Calculated properties

NaGaSe2 (I-42d) by r2SCAN+rVV10 => net magnetic moment μ 0.00 μ_B/atom
LiPdBi (F-43m) by r²SCAN => net magnetic moment μ 0.00 μ_B/atom
Li2O (Fm-3m) by r²SCAN (remark: without LO-TO splitting) => top zone-centre optical mode 546 1/cm [observed: highest zone-centre phonon = 520 cm⁻¹ (antifluorite, powder, Raman spectroscopy)]
Ca2BCN (Cm) by r²SCAN => net magnetic moment μ 0.00 μ_B/atom
NaHf2N3 (Cmcm) by r²SCAN => electron effective mass for density of states calculations 0.478 m_e, minimum directional electron effective mass 0.21 m_e, maximum directional electron effective mass 2.584 m_e, energy of the next band above the CBM at the same k-point, relative to the CBM 1.87 eV, hole density-of-states effective mass 1.09 m_e, hole effective mass in the lightest direction 0.211 m_e
Cd2Sn3S8 (R-3m) by r2SCAN+rVV10 => net magnetic moment μ 0.00 μ_B/atom
Ge2SiO6 (C2) by r²SCAN => static dielectric constant ε_0 5.4
GdHfH4 (P4/mmm) by r²SCAN => V/N 10.2 A^3/atom
Cs2Pt3Te2Se2 (R3m) by r2SCAN with spin-orbit coupling => VBM spin splitting (r2SCAN) 12 meV, r2SCAN spin splitting at the conduction band minimum 43 meV, r2SCAN VBM valley splitting 12 meV
NaNH2 (C2/c) by r2SCAN+D3 => mass per unit volume 1.83 g cm⁻³ [observed: NaNH2 (orthorhombic, Fddd): density = 1.39 g/cm³]
SbCl3 (R3c) by PBE+D3 => largest principal effective mass of holes 0.78 m_e, hole density-of-states effective mass 0.69 m_e, energy separation between the highest and second-highest valence bands at the VBM k-point 1.04 eV, minimum splitting between the top two valence bands near the VBM 0.83 eV, electron–hole mass asymmetry (larger mean mass divided by smaller) 1.33, larger of the average electron and hole effective masses 0.97 m_e
akimotoite (MgSiO3) (R-3) by r²SCAN => formation energy per atom -2.96 eV atom⁻¹ [observed: formation enthalpy = -1486.6 kJ/mol (ilmenite, 298 K)]
KInTe2 (I4/mcm) by r2SCAN+rVV10 => pressure derivative of the average refractive index (dn/dP) 64.83 10⁻³ per GPa, largest stress-optical coefficient 46.5 per TPa, maximum acousto-optic figure of merit M_2 for longitudinal waves 114.93 10⁻¹⁵ s³/kg, largest Brillouin scattering figure of merit n⁷p²/ρv 2026.1 10⁻⁹ m² s/kg
LiPt3Cd2H (P4/mmm) by r²SCAN => V/N 14.0 A^3/atom
K4P3 (Cmcm) by r2SCAN+rVV10 => V/N 29.3 A^3/atom [observed: volume = 29.86 Å³/atom (diffraction)]
YBeAlSi2 (P3m1) by r²SCAN => formation energy per atom -0.33 eV atom⁻¹